Calculated properties

According to r2SCAN meta-GGA, Ca3Dy2O6 (C2/m) (remark: 4f levels left out) has a calculated energy gap of 4.51 eV.
At the HSE06 hybrid DFT level, paratellurite (tellurium dioxide) shows a calculated smallest direct band-gap energy E<sub>g</sub>,dir of 4.22 eV. In experiments on it, the smallest direct gap is 3.79 eV (alpha-TeO2 (paratellurite), powder, diffuse reflectance spectroscopy).
According to r2SCAN meta-GGA, Ba2Gd5Sb3Te4 (R-3m) (remark: the magnetic order is undecided) has a net spin moment of 0.00 Bohr magnetons per atom.
According to r2SCAN meta-GGA, Mn5GeB2 (I4/mcm) has a net spin moment of 1.33 Bohr magnetons per atom.
At the r2SCAN-L level, V5N6 (P63/mcm) shows an atomic volume of 9.0 Å^3/atom.
According to HSE06 hybrid DFT, ZnBeS<sub>2</sub> (Pna2<sub>1</sub>, #33) has a calculated smallest direct band-gap energy E<sub>g</sub>,dir of 4.70 eV, a crystallographic density D<sub>x</sub> of 3.40 g/cm3 and a formation energy ΔE<sub>cp</sub> relative to the most competing phases of 18 meV per atom.
At the r2SCAN meta-GGA level, UReB<sub>4</sub> (Pmmm, #47) shows a formation energy from the elements of -0.29 eV per atom.
At the r2SCAN meta-GGA level, NdSbSiO<sub>6</sub> (P312, #149) shows a crystallographic density D<sub>x</sub> of 5.85 g/cm3 and a formation energy ΔE<sub>cp</sub> relative to the most competing phases of 46 meV per atom.
According to r2SCAN meta-GGA, Ca<sub>7</sub>Ag<sub>24</sub>ZnF<sub>48</sub> (Cmm2, #35) (remark: the magnetic order is undecided) has a net spin moment of 0.00 Bohr magnetons per atom.
At the r2SCAN+rVV10 level, Sc<sub>23</sub>CmTe<sub>12</sub>S<sub>24</sub> (Pmm2, #25) (remark: the magnetic order is undecided) shows a highest magnetic moment on any atom of 6.59 Bohr magnetons, a magnetic polarization J of 0.05 T and an energy advantage of parallel spin alignment over the best alternative arrangement of 0.0 meV per magnetic atom.
At the HSE06 hybrid DFT level, LaInBiN (P6<sub>3</sub>mc, #186) shows a net spin moment of 0.00 Bohr magnetons per atom.
According to r2SCAN meta-GGA, the LaCoAl(101) surface (Pnma, #62) has a work function φ of 2.62 eV.
According to r2SCAN+rVV10, the YBi<sub>2</sub>ScO<sub>8</sub>(010) surface (P2/c, #13) (remark: about 1.6 eV less on a face of like energy) has a semilocal electron affinity χ = E<sub>vac</sub> − E<sub>C</sub> of 6.71 eV and a VBM depth below vacuum (semi-local functional) of 8.06 eV.
At the r2SCAN meta-GGA level, MgHfN<sub>2</sub> (P-6, #174) shows a net spin moment of 0.00 Bohr magnetons per atom.
At the r2SCAN, Reuss's bound at 300 K level, Sr<sub>8</sub>NiFe<sub>6</sub>RhO<sub>24</sub> (Pm-3m, #221) shows a r2SCAN Reuss-averaged bulk modulus at 300 K of 152.1 GPa.
At the r2SCAN meta-GGA level, the Fe<sub>2</sub>Co(10-13) surface (P-3m1, #164) shows a γ<sub>surf</sub> of 2.69 J/m2.